Computed values

Within HSE06@PBE, YTaO4 (P-4m2) (3 GPa) is found to have a calculated band gap of 4.34 eV. Experimentally, YTaO4 (P2/c) at ambient pressure has a band gap of 5.1 eV (powder, absorption edge and luminescence excitation).